DFT results

We ran SevenNet-0 (machine-learned potential) on In1 Mg1 Ni1 Pt1 (P4/mmm) and found that its volume is 15.8 Å³ per atom. When Ag6 As1 P1 S6 (R3) is calculated with DFT-r2SCAN, the lattice constant a is 10.59 Å, the lattice constant c is 9.252 Å, the density is 5.238 g/cm³, the mean distance to the nearest neighbour is 2.308 Å, the shortest distance from As to its first shell of neighbours is 2.283 Å and the longest distance from As to its first shell of neighbours is 2.283 Å. We ran DFT-r2SCAN on Ga2 Lu2 N7 Sc3 (I4mm) and found that its energy of formation is -1.51 eV per atom. We ran DFT-PBEsol on Co4 Ni3 Pt1 (Pmm2) ((010) biaxial strain, ε = +2%) and found that its volume is 11.3 Å³ per atom. When titanium monoantimonide (P2_13) (with the lattice vectors of ZrSb) is calculated with DFT-r2SCAN, the bulk modulus is 51 GPa. We ran DFT (LDA) on Al1 Mn2 S8 V3 (R-3m) (with the lattice vectors of Mn2Cr3AlS8) and found that its density of states within about 0.4 eV of the Fermi level is 0.617 states/eV per atom, its spin polarisation near the Fermi level is -86.19 % and its largest spin moment on one atom is 4.399 μB. When ordered Si0.5Ge0.375Sn0.125 (Pmm2) ((010) biaxial strain, ε = +3%) is calculated with GFN1-xTB (tight binding) (remark: without LO-TO splitting), the top optical phonon is 340 cm⁻¹. When SmNiO3 (Pm-3m) (started as P4/mmm) is calculated with DFT-PBEsol, the volume is 10.4 Å³ per atom. Measurements on SmNiO3 (Pnma) find a volume of 10.96 Å³/atom (diffraction). When Ni5 Rh3 (I-4m2) is calculated with DFT-PBEsol, the lattice constant a is 3.588 Å, the lattice constant c is 14.51 Å, the density is 10.70 g/cm³ and the mean distance to the nearest neighbour is 2.516 Å. When La5 Sb8 Y3 (R-3m) is calculated with BLYP (remark: doubtful: it includes the strain energy of another functional's geometry), the energy of formation is -1.26 eV per atom. When Ag1 Ga1 O4 Zn2 (I-42m) is calculated with MS0 (remark: doubtful: it includes the strain energy of another functional's geometry), the energy of formation is -1.34 eV per atom. When Ta3Sc2S6 (R32) is calculated with DFT-HSE06, the computed band gap is 0.00 eV. We ran DFT (LDA) on MoTi2SnS8 (P3m1) (remark: doubtful: it includes the strain energy of another functional's geometry) and found that its energy of formation is -1.00 eV per atom. We ran DFT (LDA) on ilmenite-type zinc metastannate (uniaxial strain ε = -1% along [0001]) and found that its computed smallest direct gap is 1.448 eV. When unstrained ZnSnO3 (R-3) is measured, the band gap is 3.7 eV (powder, optical absorption). When B2 MnPd ((111) biaxial strain, ε = -1%) is calculated with DFT-PBEsol (remark: not the ground state), the lattice constant a is 3.056 Å, the density is 9.392 g/cm³, the mean distance to the nearest neighbour is 2.636 Å, the shortest distance from Mn to its first shell of neighbours is 2.636 Å, the longest distance from Mn to its first shell of neighbours is 2.676 Å and the strain normal to the (111) plane is 0.689 %. In experiments on unstrained MnPd (β, CsCl type, Pm-3m), a = 3.16 Å (approximate). We ran DFT-r2SCAN on Ba1 Bi1 Li1 (P6_3/mmc) and found that its mean electron mass is 0.35 electron masses.